formula; symmetry; system; functional; result; measured
Fe₂Al₅Ge₅; Cmcm, no. 63; -; GGA-PBE; "a 5.474 Å; cell length b 12.43 Å; c 11.33 Å"; -
NbReTe₄; P6̄m2, no. 187; -; rev-vdW-DF2; "a 3.652 Å; c 13.45 Å; mass per unit volume 8.441 g/cm^3; mean NN distance 2.754 Å"; -
B₂NP; R3m, no. 160; under biaxial strain of -2% in the (0001) plane; LDA; "a 2.818 Å; c 14.42 Å; mass per unit volume 3.344 g/cm^3; mean NN distance 1.659 Å; smallest first-neighbour distance of phosphorus 1.818 Å; longest P–X distance (X = first-shell neighbor) 1.957 Å"; -
As₄S₄TeSe; Imm2, no. 44; uniaxial [100] strain of +1.5%; r²SCAN+D3(BJ); "a 6.389 Å; cell length b 6.348 Å; c 14.15 Å; mass per unit volume 3.671 g/cm^3; mean NN distance 2.334 Å; smallest first-neighbour distance of arsenic 2.262 Å"; -
PbGeSSe; Pmc2₁, no. 26; under biaxial strain of -1.5% in the (010) plane; GGA-PBEsol; "a 3.956 Å; cell length b 4.238 Å; c 11.06 Å; mass per unit volume 7.001 g/cm^3; mean NN distance 2.520 Å; smallest first-neighbour distance of lead 2.822 Å"; -
TiSnS₄; Imma, no. 74; uniaxial [010] strain of -0.5%; GGA-PBE; "a 6.981 Å; cell length b 7.398 Å; c 10.41 Å; mass per unit volume 3.642 g/cm^3; mean NN distance 2.481 Å; smallest first-neighbour distance of titanium 2.442 Å"; -
orthorhombic perovskite terbium cobaltite; -; -; PBE+U; "a 5.468 Å; cell length b 7.437 Å; c 5.189 Å"; a = 5.389, b = 7.405, c = 5.203 Å (0.25 K, neutron powder diffraction, on the paper's own axes)
ordered CdS₀.₅Se₀.₅; P3m1, no. 156; at p = 2 GPa; GGA-PBEsol; "a 4.169 Å; c 6.812 Å; mass per unit volume 5.439 g/cm^3; mean NN distance 2.527 Å; smallest first-neighbour distance of selenium 2.587 Å; longest Se–X distance (X = first-shell neighbor) 2.613 Å"; -
In2SeS; P3m1; at 4.5 GPa; PBE+D3(BJ); "a 3.844 Å; c 15.53 Å; mass per unit volume 5.694 g/cm^3; mean NN distance 2.554 Å"; -
Cs₄Rb₂Co₂O₅; C2/m, no. 12; -; PBE+U; "a 7.304 Å; cell length b 12.38 Å; c 7.230 Å; β angle of the conventional unit cell 94.80 deg"; -
InGa2As3; Imm2; -; r²SCAN; "a 4.103 Å; cell length b 12.32 Å; c 5.828 Å; mass per unit volume 5.399 g/cm^3; mean NN distance 2.481 Å"; -
CaZrPd₄Bi₂; R3̄m, no. 166; under biaxial strain of +1% in the (0001) plane; GGA-PBEsol; "a 4.816 Å; c 23.75 Å; mass per unit volume 10.18 g/cm^3; mean NN distance 2.774 Å; smallest first-neighbour distance of bismuth 2.792 Å; longest Bi–X distance (X = first-shell neighbor) 3.466 Å"; -